Computed values

Compound	Space group	Case	experiment	Theory	Result
Cd3Sc	P6_3/mmc	-	-	PBE	computed band-gap energy 0.00 eV
Zn3Cd2MgO6	P3m1	neutral Mg-on-Zn antisite defect (site 2 of 3), 36-atom cell	-	HSE06@PBE	computed largest Eg near the Fermi energy 1.876 eV; computed energy gap between occupied and unoccupied states 1.876 eV
Ta2Si(101) slab	I4/mcm	9.7 Å film	-	PBEsol	E_surf 2.88 J/m²
CrNiO4	Cmcm	Nb-on-Cr substitution, 16.7% Nb	-	PBEsol	net spin magnetisation per cell 10.95 μB; largest local magnetic moment (spin contribution) 1.353 μB
NiCu2Al4	R3m	(11-20) surface, 6.9 Å film	-	r2SCAN+rVV10	computed band-gap energy 0.00 eV
AgY	Pm-3m	(110) surface, 7.6 Å film	-	r2SCAN	WF 3.28 eV
MoTaCN	P-6m2	-	-	r2SCAN	atomic volume 12.3 Å³ per atom
fcc Cu	-	Li on a lattice site, 1 in 27	-	PBEsol	substitution energy E_sub -0.07 eV
Al2Zn3N4	C2/c	-	-	r2SCAN	ρ 4.088 g/cm3; average nearest-neighbor distance ⟨dNN⟩ 1.867 Å; unit cell dimension a 14.06 Å; lattice parameter b 6.417 Å; cell parameter along the c axis 5.606 Å; lattice parameter β (conventional cell) 100.5 deg
MgNSe3	R-3	sheet, 1 layer	-	LDA	ionisation energy 5.70 eV
ellisite (Tl3AsS3)	R3m	-	volume 26.41 Å³/atom (diffraction)	WC	atomic volume 25.5 Å³ per atom
Al2Ga4As5Sb	P3m1	-	-	PBE	unit cell dimension a 4.107 Å; cell parameter along the c axis 20.39 Å
Zn2Co3	P3m1	-	-	PBEsol	unit cell dimension a 2.537 Å; cell parameter along the c axis 20.47 Å
BaSi(001) slab	Cmcm	8.2 Å film	-	PBE+D3(BJ)	DOS near EF (about ±0.2 eV) 0.890 states/eV per atom
MnPTe3	-	Ge-on-P substitution in a sheet, 1 in 6	-	r2SCAN	DOS near EF (about ±0.4 eV) 0.316 states/eV per atom; spin polarisation near the Fermi level 43.88 %; net spin magnetisation per cell 27.04 μB; largest local magnetic moment (spin contribution) 4.239 μB
r-BN	-	ultrathin sheet, 2 layers	-	vdW-DF2	direction-averaged hole mass mh (harmonic mean) 1.305 m_0